DFT results

crystal; space group; case; theory; remark; result; measured
orthorhombic V₂TiC₂; Immm; -; r2SCAN+DMFT at 600 K with a fixed double counting, paramagnetic; -; "DMFT gap in the paramagnetic phase 0.0 eV; m*/m_DFT from DMFT 1.20; instantaneous local moment (DFT+DMFT) 1.736 μ_B; long-time local moment from DMFT 0.10 μ_B"; -
monoclinic CuNa₂F₄; P2₁/c; double counting: following, bands: r2scan, kelvin: 600; r2SCAN+DMFT at 600 K with no U on the anions; -; minimum of the magnetic-ion character at the VBM and at the CBM (DMFT, 0 if gapless or if the gap is set by a wide band) 42 %; -
ZnBeO2; Pna21; -; AFQMC on the volume (with the RPA's size correction); -; "AFQMC atomic volume 9.08 Å3/atom; relative AFQMC correction to the equilibrium volume 0.9 %; AFQMC bulk modulus 169.5 GPa"; -
trigonal AlGeP; P3m1; -; AFQMC on cohesion (against r2SCAN); -; ΔE_coh (AFQMC − DFT) 0.13 eV per atom; -
V3GeN; Cmcm; -; DFT (r2SCAN); -; average volume per atom 12 Å3/atom; -
orthorhombic Ga₆Fe₆Nd; Immm; compare: mixture; RPBE against the same mixture relaxed again; -; RPBE energy relative to the mixture of competing phases -6 meV atom⁻¹; -
monoclinic Mn₂Na₃SbO₆; C2/m; -; the RPA on formation and cohesion (on r2SCAN's orbitals); -; cohesive energy E_coh from ACFDT-RPA 4.07 eV per atom; -
orthorhombic Ga₂Mo; Cmcm; -; r2SCAN+rVV10; -; "mass per unit volume 8.71 g cm⁻³; E_compound − E_competing phases -30 meV atom⁻¹; cohesive energy (E_coh) 4.21 eV per atom; N(E_F) 0.28 per eV per atom"; -
monoclinic VAlCe₂O₆; P2₁/c; -; r2SCAN+U; not an altermagnet; "current spin polarization along the optimal direction 0.00 %; maximum altermagnetic spin splitting 0.00 eV; mean altermagnetic band splitting 0.000 eV"; -
triclinic Ti₂Mn₃Li₅O₁₀; P1̄; -; r2SCAN+U; -; "largest atomic magnetic moment 4.11 μ_B; volume magnetization μ_0M 0.00 T; energy of the lowest non-ferromagnetic order relative to the ferromagnetic state -33 meV per magnetic atom"; -
chalcopyrite magnesium germanium arsenide; -; -; DFT (r2SCAN); -; "mass per unit volume 4.16 g cm⁻³; E_compound − E_competing phases 7 meV atom⁻¹; cohesive energy (E_coh) 3.19 eV per atom"; -
cubic perovskite cesium calcium chloride; Pm3̄m; -; the RPA on the bulk modulus (on r2SCAN's orbitals); -; RPA bulk modulus 29 GPa; bulk modulus = 25.3 GPa (cubic perovskite, 290 K, high-pressure neutron powder diffraction)
Nb2Co; I4/mcm; element: Co; r2SCAN, initial state alone; -; "average Co 2p3/2 binding energy in the initial-state approximation 778.57 eV; range of initial-state Co 2p3/2 binding energies across sites 0.00 eV"; -
orthorhombic cobalt oxyfluoride; Pmn2₁; -; r2SCAN+U; -; "mass per unit volume 4.97 g cm⁻³; E_compound − E_competing phases 90 meV atom⁻¹"; -
trigonal WVC; P3m1; -; DFT (r2SCAN); -; "shear modulus 169 GPa; Young's modulus E 424 GPa"; -
In3VO6; Ia-3; -; hybrid DFT (HSE06); -; "calculated direct band gap 2.23 eV; mass per unit volume 6.61 g cm⁻³; E_compound − E_competing phases 34 meV atom⁻¹"; -
Bi2S6O21; P-1; -; r2SCAN+rVV10; -; magnetic moment 0.0 μB/atom; -
half-Heusler IrZrAs; F4̄3m; -; DFT (r2SCAN); -; "shear modulus 68 GPa; Young's modulus E 179 GPa"; -
hexagonal Al₃PtSc₃Si₂; P6̄2m; -; DFT (r2SCAN); -; average volume per atom 17 Å3/atom; -
HfNi2Al5; I4/mmm; (116) surface, no spin; DFT (r2SCAN); -; work function φ 4.3 eV; -
orthorhombic Ni₄B₃; Pnma; -; DFT (r2SCAN); -; "mass per unit volume 7.72 g cm⁻³; E_compound − E_competing phases -19 meV atom⁻¹; cohesive energy (E_coh) 5.59 eV per atom; N(E_F) 0.39 per eV per atom"; density = 7.55 g/cm³ (o-Ni4B3, orthorhombic)
rhombohedral Co₂Fe₂Ge; R3̄m; -; DFT (r2SCAN); -; magnetic moment 1.7 μB/atom; -
orthorhombic GaEr₃S₆; Cmc2₁; -; AMSET (on r2SCAN's bands); -; "electron mobility in the cell 18.6 cm² V⁻¹ s⁻¹; hole mobility (μ_h) of the cell's absorber 30.9 cm² V⁻¹ s⁻¹"; -
monoclinic Al₃Ni₇; C2/m; -; DFT (r2SCAN); -; average volume per atom 11 Å3/atom; -
orthorhombic V₃SiN; Cmcm; -; DFT (r2SCAN); -; formation enthalpy -0.9 eV per atom; -
BaAs2; Pc; -; DD-r2SCANH with spin-orbit coupling; -; DD-r2SCANH minimum direct gap minus fundamental gap 0.02 eV; -
orthorhombic MnHoSi; Pnma; -; DFT (r2SCAN); 4f moments left out; "largest atomic magnetic moment 3.59 μ_B; volume magnetization μ_0M 0.00 T; abs(P(E_F)) 0.00 %; energy of the lowest non-ferromagnetic order relative to the ferromagnetic state -130 meV per magnetic atom"; -
orthorhombic MnScGe₂; Pbam; -; DFT (r2SCAN); -; "mass per unit volume 6.10 g cm⁻³; E_compound − E_competing phases -25 meV atom⁻¹; cohesive energy (E_coh) 4.31 eV per atom; N(E_F) 0.37 per eV per atom"; -
tetragonal NbZrH₄; P4/mmm; -; DFT (r2SCAN); -; formation enthalpy -0.4 eV per atom; -
NaAsS2; P21/c; (120) surface; r2SCAN+rVV10; -; surface energy per unit area 0.3 J/m^2; -
orthorhombic Ba₂Sb₂O₇; Imma; -; the RPA on formation and cohesion (on r2SCAN's orbitals); -; "cohesive energy E_coh from ACFDT-RPA 4.65 eV per atom; formation energy in the random phase approximation -2.26 eV per atom"; -
orthorhombic Ru₂BiO₇; I2₁2₁2₁; -; DFT (r2SCAN); -; formation enthalpy -1.0 eV per atom; -